crystal  space group  case  theory  remark  result  experiment
Ga6P3As2Sb  P3m1  -  GGA-PBEsol  -  lowest optical phonon at the zone centre (negative if imaginary) 33.12 cm⁻¹; mean lattice thermal conductivity at 300 K 18.54 W/(m K); lattice thermal conductivity across the c axis at 300 K 22.64 W/(m K); mean lattice thermal conductivity at 300 K with a single isotope of each element 18.97 W/(m K)  -
NiAuSn2  P-3m1  -  r2SCAN+rVV10  -  volume 19.3 Å³/atom  -
Nb1 Ni1 Ta1 Zn1  P4mm, No. 99  -  AM05  -  computed band gap 0.00 eV  -
Bi2 S1 Sn2 Te4  R3m, No. 160  -  r²SCAN  -  hole mass (harmonic mean over directions) 0.299 m_e  -
Ag2 Al1 B1 S4  I-4, No. 82  -  MACE-MPA-0 (machine-learned potential)  -  volume 19.0 Å³/atom  -
WZ InAs  -  -  r²SCAN  without LO-TO splitting  highest zone-center phonon 212 cm-1  InAs (P63mc): highest zone-centre phonon 217.2 cm⁻¹ (nanostructure, 78 K, Raman scattering)
Cu1 Sb3 Zr2  P-4m2, No. 115  -  r²SCAN  -  resistivity from phonons at 300 K (in the basal plane) 29.35 μΩ cm; resistivity from phonons at 300 K (along c) 144.7 μΩ cm; electron-phonon coupling constant λ 0.375; electrons' mean free path at 300 K 5.913 nm  -
Al2 Ru1  Fm-3m, No. 225  -  r²SCAN  -  density of states within about 0.2 eV of the Fermi level 0.395 states/eV per atom; mean Fermi velocity 7.983 10⁵ m/s  -
Al3 Ga1 O4  P1, No. 1  uniaxial [001] strain of -1.2%  r²SCAN  -  lowest optical phonon at the zone centre (negative if imaginary) 140.3 cm⁻¹; mean electronic relative permittivity 3.877; long-wavelength refractive index (mean over directions) 1.969  -
ScZrSnN  P-3m1  -  HSE  -  volume 16.9 Å³/atom  -
Ag3 Ni5  Cmmm, No. 65  -  r²SCAN  -  volume 13.0 Å³/atom  -
Br4 K1 Pd1 Rb1  Pmmm, No. 47  [001]–[100] shear strain: +1.12%  LDA  -  computed band gap 1.10 eV  -
zinc-blende GaSb  -  -2% (001) biaxial strain  GGA-PBEsol  doubtful: the gap is so narrow that the bands may be crossed or inverted  computed band gap 0.08 eV  unstrained GaSb (sphalerite, F-43m): band gap 0.7 eV
Br1 Cl11 Cs4 Sn4  Pm, No. 6  -  Hartree-Fock  -  volume 39.3 Å³/atom  -
Ga1 Si1 Ti1  Cmcm, No. 63  -  GGA-PBEsol  -  formation energy -0.58 eV/atom  -
TiFeO3  R3c  -  GGA-PBEsol  -  volume 10.0 Å³/atom  TiFeO3 (R-3): volume 10.53 Å³/atom (diffraction)